formula	space group	system	functional	remark	result	measured
Fe2PtPd5	P4/mmm	-	PET-OMat-S (machine-learned potential)	-	Voigt–Reuss–Hill shear modulus 68.27 GPa; VRH-averaged elastic modulus E 178.4 GPa; C11 209.1 GPa; C12 129.5 GPa; C13 125.4 GPa; C33 205.3 GPa	-
CSi3	R3m, no. 160	-	SevenNet-0 (machine-learned potential)	-	Voigt–Reuss–Hill shear modulus 44.74 GPa; VRH-averaged elastic modulus E 117.5 GPa; C11 150.6 GPa; C12 59.88 GPa; C13 84.95 GPa; C33 209.4 GPa	-
Co2Fe3Ni7	P-4m2, no. 115	-	SevenNet-0 (machine-learned potential)	-	Voigt–Reuss–Hill shear modulus 50.33 GPa; VRH-averaged elastic modulus E 136.9 GPa; C11 207.4 GPa; C12 146.8 GPa; C13 141.0 GPa; C33 193.5 GPa	-
TlGaAlSb3	Imm2	-	SevenNet-0 (machine-learned potential)	-	Voigt–Reuss–Hill shear modulus 13.11 GPa; VRH-averaged elastic modulus E 35.72 GPa; Poisson's ratio from the Hill-averaged bulk and shear moduli 0.363; polycrystalline longitudinal sound velocity 3.306 km/s; isotropic aggregate VS 1.534 km/s; θD from the mean sound velocity 160.2 K	-
C3Hf2NZr2	R3m, no. 160	-	MACE-MPA-0 (machine-learned potential)	-	Voigt–Reuss–Hill shear modulus 187.6 GPa; VRH-averaged elastic modulus E 456.6 GPa; C11 522.4 GPa; C12 146.5 GPa; C13 146.1 GPa; C33 499.9 GPa	-
Au3Pd	Pm-3m, no. 221	on the lattice of Au3Cu	PBEsol	-	Voigt–Reuss–Hill shear modulus 41.01 GPa; VRH-averaged elastic modulus E 115.9 GPa; C11 252.6 GPa; C12 208.8 GPa; C44 62.32 GPa; Poisson's ratio from the Hill-averaged bulk and shear moduli 0.413	-
orthorhombic SeSn	Pnma, no. 62	-	r2SCAN+rVV10	-	Voigt–Reuss–Hill shear modulus 19.27 GPa; VRH-averaged elastic modulus E 47.58 GPa; Poisson's ratio from the Hill-averaged bulk and shear moduli 0.235	shear modulus 9.7 GPa (ultrasonic pulse echo), Young's modulus 39 GPa (α), Poisson's ratio 0.22 (α)
SiSn	Imm2, no. 44	-	PBEsol	-	Voigt–Reuss–Hill shear modulus 34.75 GPa; VRH-averaged elastic modulus E 87.44 GPa; Poisson's ratio from the Hill-averaged bulk and shear moduli 0.258; Vickers hardness predicted by an empirical model 5.247 GPa; polycrystalline longitudinal sound velocity 4.839 km/s; isotropic aggregate VS 2.763 km/s	-
Ga2InO6Sc	R3, no. 146	-	SevenNet-l3i5+D3(BJ) (machine-learned potential)	-	Voigt–Reuss–Hill shear modulus 69.55 GPa; VRH-averaged elastic modulus E 183.2 GPa; C11 303.1 GPa; C12 154.7 GPa; C13 101.2 GPa; C33 220.6 GPa	-
TaNbN2	P3m1	-	PET-MAD-S 1.6 (machine-learned potential)	-	Voigt–Reuss–Hill shear modulus 62.94 GPa; VRH-averaged elastic modulus E 173.6 GPa; C11 287.6 GPa; C12 192.0 GPa; C13 166.2 GPa; C33 616.5 GPa	-
Ga3PAs2	I-4m2	-	LDA	-	Voigt–Reuss–Hill shear modulus 48.69 GPa; VRH-averaged elastic modulus E 121.3 GPa; C11 153.8 GPa; C12 28.41 GPa; C13 57.02 GPa	-
wurtzite GaN	P63mc, no. 186	-	PW91	-	Voigt–Reuss–Hill shear modulus 99.54 GPa; VRH-averaged elastic modulus E 253.2 GPa; C11 330.3 GPa; C12 129.9 GPa; C13 96.41 GPa; C33 358.7 GPa	shear modulus 123 GPa (isotropic average of measured elastic constants), Young's modulus 320 GPa, C11 390 GPa (wurtzite), C12 145 GPa (single crystal, 300 K), C13 106 GPa (wurtzite), C33 379 GPa (wurtzite)
CdHgS2	Pmn21, no. 31	-	PBE	-	Voigt–Reuss–Hill shear modulus 16.40 GPa; VRH-averaged elastic modulus E 44.48 GPa; Poisson's ratio from the Hill-averaged bulk and shear moduli 0.356; polycrystalline longitudinal sound velocity 3.524 km/s; isotropic aggregate VS 1.665 km/s	-
O3PbSi	Pm-3m, no. 221	on the lattice of PbGeO3	LDA	-	Voigt–Reuss–Hill shear modulus 91.54 GPa; VRH-averaged elastic modulus E 226.2 GPa; C11 188.1 GPa; C12 119.7 GPa; C44 172.5 GPa	unstrained O3PbSi (amorphous): Young's modulus 44.08 GPa
Co2CuTi	P3m1, no. 156	-	MACE-MPA-0 (machine-learned potential)	-	Voigt–Reuss–Hill shear modulus 55.08 GPa; VRH-averaged elastic modulus E 145.8 GPa; C11 235.3 GPa; C12 132.4 GPa; C13 82.70 GPa; C33 193.5 GPa	-
trigonal Te	-	-	PBEsol+D3	doubtful	Voigt–Reuss–Hill shear modulus 30.33 GPa; VRH-averaged elastic modulus E 75.13 GPa; C11 74.72 GPa; C12 15.60 GPa; C13 43.85 GPa; C33 99.79 GPa	shear modulus 16 GPa (trigonal), Young's modulus 41 GPa, C11 32.7 GPa (trigonal, single crystal, constant electric field), C12 8.45 GPa (single crystal), C13 24.5 GPa (single crystal), C33 72.2 GPa (trigonal, single crystal)
CdSe3Zn2	P3m1, no. 156	-	r2SCAN+D3(BJ)	-	Voigt–Reuss–Hill shear modulus 23.36 GPa; VRH-averaged elastic modulus E 62.26 GPa; C11 96.98 GPa; C12 43.88 GPa; C13 40.64 GPa	-
AlGa2P3	P3m1, no. 156	-	SevenNet-0 (machine-learned potential)	-	Voigt–Reuss–Hill shear modulus 28.54 GPa; VRH-averaged elastic modulus E 75.97 GPa; C11 117.1 GPa; C12 56.40 GPa; C13 51.53 GPa; C33 120.7 GPa	-
CHfMo2N2	P3m1, no. 156	-	PET-OMAD-S (machine-learned potential)	-	Voigt–Reuss–Hill shear modulus 98.75 GPa; VRH-averaged elastic modulus E 267.2 GPa; C11 460.5 GPa; C12 187.4 GPa; C13 256.9 GPa; C33 398.4 GPa	-
Hf3N8Zr3	Imm2, no. 44	-	PBE	-	Voigt–Reuss–Hill shear modulus 89.86 GPa; VRH-averaged elastic modulus E 235.8 GPa; Poisson's ratio from the Hill-averaged bulk and shear moduli 0.312; polycrystalline longitudinal sound velocity 6.391 km/s; isotropic aggregate VS 3.340 km/s	-
S2SeSn4Te	Cmmm, no. 65	-	PET-OMAD-S (machine-learned potential)	-	Voigt–Reuss–Hill shear modulus 22.72 GPa; VRH-averaged elastic modulus E 59.37 GPa	-
GeNi4Si3	Pm, no. 6	-	GFN1-xTB (tight binding)	doubtful: it relaxed to a cell whose proportions differ from the given one's by over 8%	Voigt–Reuss–Hill shear modulus 23.99 GPa; VRH-averaged elastic modulus E 66.10 GPa	-
Ba2SrZr3O9	P4/mmm	-	rigid-ion Morse (force field)	-	Voigt–Reuss–Hill shear modulus 102.5 GPa; VRH-averaged elastic modulus E 258.5 GPa; C11 383.1 GPa; C12 80.09 GPa; C13 79.13 GPa; C33 383.6 GPa	-
AsGa4P2Sb	P-42m, no. 111	-	MACE-MPA-0+D3(BJ) (machine-learned potential)	-	Voigt–Reuss–Hill shear modulus 38.35 GPa; VRH-averaged elastic modulus E 98.11 GPa; C11 107.4 GPa; C12 55.48 GPa; C13 57.04 GPa; C33 112.2 GPa	-
B2 AlFe	-	-	EAM (force field)	-	Voigt–Reuss–Hill shear modulus 38.48 GPa; VRH-averaged elastic modulus E 99.44 GPa; C11 103.9 GPa; C12 67.58 GPa; C44 63.33 GPa; Poisson's ratio from the Hill-averaged bulk and shear moduli 0.292	Young's modulus 263 GPa (ordered bcc)
VCoNiSi3	R3m	-	PET-OMat-S (machine-learned potential)	-	Voigt–Reuss–Hill shear modulus 68.92 GPa; VRH-averaged elastic modulus E 180.8 GPa; C11 258.1 GPa; C12 110.8 GPa; C13 111.6 GPa; C33 258.9 GPa	-
In3GaSb4	P-43m	-	SevenNet-0 (machine-learned potential)	-	Voigt–Reuss–Hill shear modulus 12.49 GPa; VRH-averaged elastic modulus E 33.65 GPa; C11 49.72 GPa; C12 29.97 GPa; C44 14.62 GPa; Poisson's ratio from the Hill-averaged bulk and shear moduli 0.347	-
As2Ga5P3	R3m, no. 160	-	GFN1-xTB (tight binding)	-	Voigt–Reuss–Hill shear modulus 35.49 GPa; VRH-averaged elastic modulus E 89.83 GPa; C11 116.6 GPa; C12 41.26 GPa; C13 33.60 GPa; C33 124.3 GPa	-
NiO6Ti2Zn	R3, no. 146	-	PET-OMat-S (machine-learned potential)	-	Voigt–Reuss–Hill shear modulus 67.42 GPa; VRH-averaged elastic modulus E 178.9 GPa; C11 310.2 GPa; C12 153.2 GPa; C13 103.7 GPa; C33 238.5 GPa	-
Ca2HfRuO6	C2/m	-	MACE-MPA-0 (machine-learned potential)	-	Voigt–Reuss–Hill shear modulus 63.86 GPa; VRH-averaged elastic modulus E 169.8 GPa	-
c-Na3PS4	-	-	LDA	-	Voigt–Reuss–Hill shear modulus 14.87 GPa; VRH-averaged elastic modulus E 38.72 GPa; C11 61.00 GPa; C12 18.34 GPa; C44 11.64 GPa	-
CoMnNi3Pd3	P4mm, no. 99	-	PET-OMat-S (machine-learned potential)	-	Voigt–Reuss–Hill shear modulus 72.78 GPa; VRH-averaged elastic modulus E 188.4 GPa; C11 215.8 GPa; C12 123.0 GPa; C13 124.0 GPa; C33 201.7 GPa	-